First-principles data

Cu3Al2 (space group C2/m, no. 12), (001)-oriented surface, 5.2 Å slab
functional: DFT (PBEsol)
surface energy: 1.63 J/m^2

Sb2OTe2 (space group C2/m, no. 12), 2D sheet, layer count 2
functional: HSEsol
valence band maximum below the vacuum level: 4.93 eV

Fe3Co2Ni (space group P4/mmm, no. 123), neutral iron-on-nickel antisite defect (Fe_Ni), 24-atom supercell
functional: r2SCAN meta-GGA
D(E) averaged from about 0.4 eV below to about 0.4 eV above E_F: 0.653 states/eV per atom
spin polarisation in the vicinity of the Fermi level: -59.33 %
total spin magnetic moment of the cell: 54.29 Bohr magnetons
highest spin moment of any atom: 2.971 Bohr magnetons

C49 TiSi2 (space group Cmcm), (001) surface, 8.9 Å film
functional: DFT (PBEsol)
D(E) averaged from about 0.2 eV below to about 0.2 eV above E_F: 0.347 states/eV per atom

PdNi3Si4 (space group P21/m), (010) surface, 8.5 Å film
functional: DFT (PBE)
surface energy: 1.65 J/m^2

hexagonal-diamond Ge (space group P63/mmc), (0001) surface, 6.7 Å film, hydrogen-capped
functional: DFT (PBE)
film thickness t between the outermost non-hydrogen atom centers: 4.079 angstrom
shortest distance between non-H atoms: 2.477 angstrom

Na2TaNbO6 (space group R-3, no. 148)
functional: DFT (PBE)
cell length a: 5.549 angstrom
c lattice constant: 13.72 angstrom
D_calc: 5.662 g/cm³
mean NN distance: 2.085 angstrom
separation of the closest pair of atoms: 1.994 angstrom

MnFe2 (space group P-3m1, no. 164)
functional: MEAM (force field)
single-crystal elastic constant C44: 68.32 GPa
ν (Hill average): 0.283
longitudinal sound speed in the polycrystalline material: 5.778 km s⁻¹
polycrystalline transverse sound velocity: 3.180 km s⁻¹
Debye temperature derived from elastic moduli: 462.6 K

VCoCu (space group I4mm, no. 107), (100)-oriented surface, 7.5 Å slab
functional: DFT (PBE)
net magnetization: 0.26 Bohr magnetons per atom

fcc Co, (110)-oriented surface, 11.2 Å slab
functional: DFT (PBE)
mean NN distance: 2.414 angstrom
film thickness measured between the outermost atomic centers: 9.701 angstrom
separation of the closest pair of atoms: 2.363 angstrom

Ga6Te3SeS2, 2D sheet
functional: DFT (PBE)
remark: doubtful: the cell and its end members may not have kept one structure
alloy formation energy referenced to the corresponding Ga2TeSe and Ga2TeS sheets: -1.584 meV/atom

ZrN (space group P63/mmc)
functional: rev-vdW-DF2
remark: doubtful
mean Fermi speed: 4.669 10⁵ m/s

ordered Hf0.25Zr0.75O2 (space group Amm2, no. 38), neutral vacant zirconium site (Va_Zr) (site 2 of 2), 24-atom supercell
functional: DFT (PBEsol)
average displacement of first-nearest-neighbor atoms away from the defect site: 0.056 angstrom
largest host-atom relaxation distance: 0.303 angstrom

CaPdPb (space group P-62m, no. 189)
functional: DFT (PBE)
D(E) averaged from about 0.4 eV below to about 0.4 eV above E_F: 0.437 states/eV per atom

ZrSiC2 (space group R3m), (11-20) surface, 9.9 Å film
functional: DFT (PBE)
EA: 2.48 eV

InAs (space group Pa-3, no. 205)
functional: DFT (PBE)
atomic volume: 26.8 Å³ per atom
experiment: InAs (F-43m): volume = 27.79 Å³/atom (diffraction)

Cd2Zn8S8TeSe (space group Pm)
functional: DFT-LDA
remark: doubtful: it includes the strain energy of another functional's geometry
enthalpy of mixing ΔH_mix from the R3m end members CdZn4S4Te and CdZn4S4Se: 0.403 meV/atom

InGaS3 (space group Cm), (010) surface, 3.8 Å film
functional: PBE+D3(BJ)
valence band maximum below the vacuum level: 5.94 eV

Cd3ZnS2Se2 (space group Cm), (010) surface, 10.3 Å film
functional: HSE06 hybrid DFT
valence band maximum below the vacuum level: 6.52 eV

TaAsCl (space group R3m, no. 160), 2D sheet, layer count 3
functional: revPBE
D(E) averaged from about 0.2 eV below to about 0.2 eV above E_F: 0.497 states/eV per atom

TiSn2S6 (space group P-3m1, no. 164), zirconium atom occupying a tin lattice site (Zr_Sn), on 1 of 8 sublattice sites
functional: vdW-DF-cx
remark: doubtful: it includes the strain energy of another functional's geometry
substitution energy E_sub: -3.10 eV

ordered Si0.5Ge2.5N4 (space group I-4, no. 82)
functional: MACE-MPA-0 (machine-learned potential)
E_form: -0.19 eV atom⁻¹

zinc-blende GaN, lead atom occupying a gallium lattice site (Pb_Ga), on 1 of 27 sublattice sites
functional: DFT (PBE)
theoretical largest E_g near the Fermi energy: 1.124 eV
theoretical HOMO-LUMO gap: 0.000 eV
experiment: undoped GaN (cubic, F-43m): band gap = 3.3 eV

Ge7Si5 (space group Cm, no. 8), bismuth atom occupying a germanium lattice site (Bi_Ge) (site 4 of 7), on 1 of 21 sublattice sites
functional: DFT (PBEsol)
theoretical HOMO-LUMO gap: 0.000 eV